First-principles data

crystal	space group	case	functional	remark	result	experiment
2H-SiC	P63mc	-	r2SCAN+D3(BJ)	doubtful: it includes the strain energy of another functional's geometry	structural energy difference relative to the Cm form -304.7 meV/atom	-
CdMn₅Se	P4/mmm	-	PBEsol	-	density of states N(E) averaged over approximately EF ± 0.4 eV 0.819 states/eV per atom; largest single-site spin moment (m_max) 3.167 μ_B	-
NbBiPb₂O₆	Pmm2	-	MACE-MPA-0 (machine-learned potential)	doubtful: it includes the strain energy of another functional's geometry	ΔEf -1.7 eV per atom	-
Ga₆P₂AsSb₃	P3m1	-	PET-MAD-S 1.6 (machine-learned potential)	-	ΔEf -0.3 eV per atom	-
lithium bromide (LiBr)	-	nanosheet	PBEsol+SOC	-	CBM depth below vacuum 2.0 eV	-
Al₂BiLuO₆	P4/mmm	-	LDA	-	ΔEf -3.0 eV per atom	-
ordered Hg₀.₂₅Mg₀.₇₅S₀.₇₅Se₀.₂₅	P3m1	-	HSE06	-	computed band gap 2.2 eV	-
ordered InTe₀.₅Se₀.₂₅S₀.₂₅	Pm	-	r2SCAN+D3(BJ)	-	computed minimum direct band gap 1.405 eV	-
Fe2PtPd	P4/mmm	-	r2SCAN	-	density of states N(E) averaged over approximately EF ± 0.2 eV 0.607 states/eV per atom; average Fermi velocity 5.205 10⁵ m/s; near-EF spin polarization -56.20 %; largest single-site spin moment (m_max) 3.217 μ_B	-
CdPbTe₂	R3̄m	-	PBEsol	-	a-axis length 4.393 Å; c-axis lattice parameter 21.43 Å; mass density 7.995 g/cm^3; mean NN distance 3.058 Å; distance from tellurium to the closest atom in its first coordination shell 3.011 Å; first-shell Te bond distance (max.) 3.199 Å	-
ordered SnSe₀.₅Te₀.₅	-	nanosheet	MACE-MPA-0 (machine-learned potential)	-	ΔEf -0.3 eV per atom	-
15R-zinc monosulfide	-	-	r2SCAN	-	atomic volume 20 Å^3/atom	volume 19.85 Å³/atom (15-layer polytype, diffraction)
ReMoS₃Se	-	nanosheet, -0.5% biaxial strain in its plane	MACE-MPA-0 (machine-learned potential)	-	strain energy Es 0.948 meV/atom; avg. in-plane σ2D (tension > 0) -0.995 N/m	-
tetragonal Nb₅Ge₃	-	+1% biaxial strain in the (001) plane	MACE-MPA-0 (machine-learned potential)	-	atomic volume 17 Å^3/atom	-
ordered Hf₀.₅Zr₀.₅NF	P4̄m2	-	revPBE	-	ΔEf -2.4 eV per atom	-
Ru7Co	Cmmm	on the lattice of Fe7Co	PBEsol	-	density of states N(E) averaged over approximately EF ± 0.2 eV 1.274 states/eV per atom; near-EF spin polarization -12.75 %; largest single-site spin moment (m_max) 0.583 μ_B	-